Simulation summary

PET-OMat-S (machine-learned potential) gives hexagonal MoTiN2 (space group P-6) (+0.8% equibiaxial strain in (0001)) a volume of 10.7 Å³/atom. DFT (PBE) predicts that cubic Mn21Lu2C6 (space group Fm-3m) has a volume of 10.3 Å³/atom. DFT (PBE) gives a two-dimensional structure of Ge3S5Se a mean distance to the nearest neighbour of 2.439 Å, a height between the outermost atoms of 2.966 Å, a lattice constant a of 3.480 Å, a lattice constant b of 18.03 Å and a mean distance from the Ge site to its 6 nearest neighbours of 2.456 Å. PET-OMAD-S (machine-learned potential) predicts that hexagonal MoZrS4 (space group P-6m2) (remark: doubtful: it includes the strain energy of another functional's geometry) has an energy of formation of -1.12 eV/atom. PET-OMat-S (machine-learned potential) predicts that NaAlSi (space group P4/nmm) (+0.5% biaxial strain in the (110) plane) has a lowest optical phonon at the zone centre (negative if imaginary) of 111.3 cm⁻¹. DFT (PBE) gives tetragonal WTiO5 (space group I4mm) (under 5 GPa) a computed band gap of 0.81 eV. PET-OMat-S (machine-learned potential) gives tetragonal Ni2PdAu (space group I-4m2) a lowest optical phonon at the zone centre (negative if imaginary) of 126.5 cm⁻¹. SCAN gives orthorhombic AlGa2As3 (space group Imm2) (remark: doubtful: it includes the strain energy of another functional's geometry) an energy of formation of -0.44 eV/atom. vdW-DF-cx gives trigonal MoTiS2Se2 (space group P3m1) (-1.5% strain along [1-100], no Poisson relaxation) (remark: doubtful) a density of states within about 0.2 eV of the Fermi level of 0.217 states/eV per atom. DFT (PBE) gives monoclinic HfSrSb6 (space group Cm) (under 3 GPa) a density of states within about 0.2 eV of the Fermi level of 0.453 states/eV per atom. MACE-MPA-0 (machine-learned potential) gives rhombohedral NbHfCN (space group R3m) (under 5 GPa) a volume of 11.3 Å³/atom. DFT (PBEsol) gives hexagonal Ir2Pd2GeSi (space group P-6m2) a volume of 14.0 Å³/atom. DFT (PBE) predicts that rhombohedral lithium bismuthate (space group R-3c) (+2% biaxial strain in (0001), no Poisson relaxation) has a mean distance to the nearest neighbour of 2.018 Å, a shortest distance from Bi to its first shell of neighbours of 2.160 Å and a longest distance from Bi to its first shell of neighbours of 2.160 Å. PET-MAD-S 1.6 (machine-learned potential) predicts that orthorhombic GaInTe2H2 (space group Pmm2) (remark: without LO-TO splitting) has a top optical phonon of 1391 cm-1. DFT-LDA predicts that L12 Zn3Mn (remark: not the ground state; doubtful) has an energy of formation of -0.04 eV/atom. rigid-ion Morse (force field) gives ZnSnO3 (space group Cm) (remark: doubtful: it relaxed to a cell whose proportions differ from the given one's by over 8%) a lowest optical phonon at the zone centre (negative if imaginary) of -63.40 cm⁻¹. DFT (PBEsol) gives SrInVO4 (space group I4mm) an energy of formation of -2.21 eV/atom. r2SCAN meta-GGA predicts that rutile-type silica (remark: doubtful: it includes the strain energy of another functional's geometry) has an energy of formation of -2.87 eV/atom. In experiments on it, the formation enthalpy is -874.4 kJ/mol, or -3.0207 eV/atom (stishovite, 298 K). DFT-LDA predicts that cubic rubidium nickel fluoride (space group Pm-3m) has a bulk modulus of 105 GPa. DFT (PBE) gives MnO2 (space group I4/m) (spins ferromagnetic) a volume of 11.6 Å³/atom. Experiment gives MnO2 (I4/m) a volume of 11.43 Å³/atom (diffraction). PET-MAD-S 1.6 (machine-learned potential) gives cubic lanthanum monoselenide (space group Fm-3m) (constrained to the LaTe lattice) a shear modulus (Hill average) of 10.64 GPa, a Young's modulus (Hill average) of 28.89 GPa, an elastic constant C11 of 61.99 GPa, an elastic constant C12 of 19.87 GPa, an elastic constant C44 of 6.48 GPa and a Poisson's ratio (Hill average) of 0.358. mBJ predicts that rhombohedral PZT 50/50 (space group R3m) (-1% equibiaxial strain in (0001)) has a mean electron mass of 1.64 m_e. HSE06@PBE gives tetragonal strontium carbide (space group I4/mmm) (+3% [110] uniaxial strain) a computed band gap of 3.00 eV. DFT (PBEsol) predicts that beta-tin silicon (+2% equibiaxial strain in (001)) (remark: without LO-TO splitting) has a top optical phonon of 304 cm-1. Experiment gives unstrained Si (Fd-3m) a highest zone-centre phonon of 520 cm⁻¹ (Raman scattering). DFT (PBEsol) gives cubic palladium silicide (space group Fm-3m) (+0.5% equibiaxial strain in (001)) a volume of 15.1 Å³/atom. In experiments on unstrained Pd2Si (P-62m), the volume is 13.94 Å³/atom (diffraction). r2SCAN meta-GGA gives double perovskite MoNiBa2O6 (space group Fm-3m) (under 4 GPa) a largest spin moment on one atom of 1.684 μB. Experimentally, MoNiBa2O6 (Fm-3m) at ambient pressure has an ordered moment of 2.04 μB (for Ni, neutron powder diffraction). DFT (PBEsol) gives orthorhombic NiCo2TiSi2 (space group Pmc21) (-1.5% [100] uniaxial strain) a longest distance from Ti to its first shell of neighbours of 2.756 Å and a mean transverse strain of 0.660 %. HSE06 hybrid DFT gives Sn2SeCTe5 (space group P3m1) (at 2 GPa) a computed band gap of 0.00 eV. PET-OMAD-S+D3(BJ) (machine-learned potential) gives tetragonal hafnium oxide a volume of 10.7 Å³/atom. When HfO2 (P21/c) is measured, the volume is 11.53 Å³/atom (diffraction). DFT (PBEsol) gives orthorhombic ordered Sn0.25Si0.75O2 (space group Immm) (-3% biaxial strain in (001), no Poisson relaxation) a hole mass (harmonic mean over directions) of 1.360 m_e. SCAN predicts that tetragonal cesium superoxide (+1% equibiaxial strain in (001)) has a volume of 23.2 Å³/atom. Experiment gives unstrained CsO2 (I4/mmm) a volume of 24.55 Å³/atom (diffraction). r2SCAN meta-GGA predicts that orthorhombic SnMnCu2O4 (space group Pmn21) has a net moment of 0.62 μB/atom.